Simulation summary

Formula & Space group & Case & Method & Remark & Calculated band gap [eV] & measured \\
\hline
NbRu$_4$Al$_3$ & I4/mmm & - & vdW-DF & - & 0.00 & - \\
AlW$_5$ & C2/m & - & DFT (r2SCAN) & - & 0.00 & - \\
YPd$_5$Al$_4$ & P4/mmm & uniaxial strain ∥ [100]: +1.5% & SCAN+rVV10 & - & 0.00 & - \\
InBAl$_2$N$_4$ & P3m1 & - & HSE03 & - & 2.02 & - \\
C2As2F12N2Te4 & P21/c & at 2 GPa & HSE06+D3(BJ) & - & 2.01 & - \\
C$_4$H$_8$I$_4$Sn & P$\bar{4}$2$_1$c & +1% equibiaxial strain in (110) & optPBE-vdW & - & 2.89 & - \\
HP1-SiS$_2$ & - & under uniaxial strain of -3.6% in the [001] direction, other dimensions fixed & BEEF-vdW & - & 3.39 & - \\
Ag$_6$SbNbS$_8$ & P$\bar{4}$m2 & - & BEEF-vdW & - & 1.39 & - \\
Mn$_2$PtIn & F$\bar{4}$3m & - & DFT-PBEsol & - & 0.00 & - \\
BaNiPdP$_4$ & I$\bar{4}$m2 & uniaxial strain ∥ [100]: -0.5% & rev-vdW-DF2 & - & 0.00 & - \\
Ag2HfSeO6 & R3 & on the lattice of Ag2HfTeO6 & hybrid DFT (HSE06) & - & 1.93 & - \\
NaCaAs & F$\bar{4}$3m & cell parameters taken from NaCaP & DFT (LDA) & - & 1.75 & - \\
C$_5$H$_4$Br$_2$OS$_2$ & C2/c & at 4 GPa & evGW0@r2SCAN & - & 3.95 & - \\
NaInO2 & R-3m & - & hybrid DFT (HSE06) & - & 3.58 & band gap 3.9 eV (rhombohedral delafossite, powder, diffuse reflectance spectroscopy) \\
ordered Hf$_{0.75}$Ti$_{0.25}$P & P3m1 & - & LAK & - & 0.00 & - \\
RhSbTe & Pmn2$_1$ & - & PBEsol+DMFT & - & 0.00 & - \\
K$_2$SiAs$_2$ & Ibam & - & hybrid DFT (HSE06) & - & 1.73 & - \\
Ti$_2$Ir & I4/mcm & - & vdW-DF2 & - & 0.00 & - \\
ordered ZrS$_{0.2}$Se$_{1.8}$ & P3m1 & at 3 GPa & GFN1-xTB (tight binding) & doubtful: it relaxed to a cell whose proportions differ from the given one's by over 8% & 0.00 & - \\
Cs$_2$LiCrH$_6$ & P$\bar{3}$m1 & FM & revTPSS & - & 2.87 & - \\
HgBe$_2$S$_2$Te & P3m1 & - & r2SCAN-L & - & 0.00 & - \\
Ca2LuAgTe4 & P2/m & - & MS2 & - & 0.68 & - \\
Ti3Ir2NiAl2Si & Amm2 & - & DFT (LDA) & - & 0.00 & - \\
Sn$_2$HfSSe$_5$ & P3m1 & - & HISS & - & 1.50 & - \\